LDA predicts that vacancy-ordered double perovskite cesium chlorostannate [Fm-3m, No. 225] has a shear modulus (Hill average) of 9.90 GPa, a Young's modulus (Hill average) of 25.37 GPa, an elastic constant C11 of 28.71 GPa, an elastic constant C12 of 14.67 GPa and an elastic constant C44 of 12.46 GPa. r2SCAN gives trigonal Cr3CuYO8 [P3m1, No. 156] a net magnetic moment of 0.61 μB/atom. PBE+D3(BJ) gives trigonal AuSbPBr [P3m1, No. 156] a calculated band gap of 0.00 eV. PBE gives hexagonal Fe2Ta [P63/mmc, No. 194] a density of states within about 0.4 eV of the Fermi level of 1.295 states/eV per atom, a spin polarisation near the Fermi level of -10.39 % and a largest spin moment on one atom of 1.387 μB. PBEsol predicts that ZnGa2O4 [Fd-3m] (on the lattice of ZnAl2O4) has a mean distance to the nearest neighbour of 1.911 Å and a mean distance from the Ga site to its 6 nearest neighbours of 1.944 Å. In the lab, NiFe (P4/mmm) shows a volume of 11.49 Å³/atom (diffraction). EAM (force field) predicts that NiFe [R-3m] has a volume of 10.6 Å³/atom. PBEsol gives orthorhombic SnSiO4 [Cmmm, No. 65] ((001) plane strained biaxially by -0.5%) a volume of 9.9 Å³/atom. In the lab, unstrained Ir2Y (Fd-3m) shows a volume of 17.75 Å³/atom (diffraction). PBEsol predicts that C15 Ir2Y [Fd-3m, No. 227] ((001) plane strained biaxially by -1%) has a volume of 17.4 Å³/atom. LAK gives rhombohedral HgSr2B2O6 [R-3m, No. 166] ((0001) plane strained biaxially by -3%) a mean electron effective mass of 0.40 m_e. PBE gives orthorhombic Fe4KCsAs4 [Cmmm, No. 65] (uniaxial [100] strain of -2.25%) a longest distance from Fe to its first shell of neighbours of 2.344 Å and a mean transverse strain of 0.621 %. Experiment gives unstrained SrTiO3 (Pm-3m) a volume of 11.91 Å³/atom (diffraction). SevenNet-l3i5 (machine-learned potential) gives cubic strontium titanium trioxide [Pm-3m, No. 221] (uniaxial [111] strain of +3%) a volume of 12.5 Å³/atom. PBE gives tetragonal SnCd4SiO8 [I-4, No. 82] (uniaxial [001] strain of +0.75%) a volume of 15.2 Å³/atom. r2SCAN predicts that ScTlS2 [P63/mmc] (-1% biaxial strain in the (10-10) plane) (remark: without LO-TO splitting) has a highest zone-center phonon frequency of 370 cm-1. mBJ gives monoclinic PbPS3 [P21/c, No. 14] (using the PbPSe3 cell parameters) a hole mass (harmonic mean over directions) of 3.266 m_e. PET-MAD-S 1.6 (machine-learned potential) predicts that In3AlSb4 [Amm2] has a formation energy of -0.23 eV/atom. PBE gives tetragonal In2MnSr [P4/nmm, No. 129] a net magnetic moment of 0.00 μB/atom.